Simulation summary

compound, symmetry, system, experiment, method, remark, volume [Å³ per atom]
CuPdZr₂, P4/mmm, -, -, PET-OMAD-S (machine-learned potential), -, 17.4
Sc₃BN₄, P6̄m2, -, -, DFT (PBEsol), -, 12.1
SnCd₄S₄Te, R3m, -, -, rev-vdW-DF2, -, 23.2
Al₃Fe₅, Immm, -, -, PET-OMat-S (machine-learned potential), -, 11.6
Ti₂ZrBaO₇, C2, -, -, MACE-MPA-0+D3(BJ) (machine-learned potential), -, 15.7
Al₄B₃Sb₃As₄, R3m, -, -, PET-MAD-S 1.6 (machine-learned potential), -, 21.1
BeHg3S4, P-43m, -, -, rSCAN, -, 22.5
Sn₂Mn, I4/mmm, -, "Sn2Mn (I4/mcm): volume = 19.94 Å³/atom (157 K, diffraction)", HSE06 hybrid DFT, not the ground state; doubtful: it relaxed to a cell whose proportions differ from the given one's by over 8%, 23.6
LaMn2GeSi, I4mm, -, -, PET-OMat-S (machine-learned potential), -, 17.6
S₂As₂O₉, P2₁/c, at 0.5 GPa, S2As2O9 (P21/c) at ambient pressure: volume = 14.13 Å³/atom (diffraction), r2SCAN+D3(BJ), -, 13.4
CrCa₂P₃, P1̄, -1% biaxial strain in the (001) plane, -, r2SCAN+rVV10, -, 19.8
Zn₅Au, P2₁/m, -1.5% biaxial strain in the (010) plane, -, DFT (PBEsol), -, 14.5
akimotoite (MgSiO₃), R3̄, -1.5% uniaxial strain along [1-100], unstrained MgSiO3 (R-3): volume = 8.75 Å³/atom (diffraction), rigid-ion Morse (force field), -, 9.2
HgBiAsSe, R3m, -, -, DFT-LDA, -, 31.6
YAgGa, C2/m, -, -, r2SCAN meta-GGA, -, 21.0
Sn₂Al₃IrScY₂, Amm2, -, -, SevenNet-0 (machine-learned potential), -, 21.5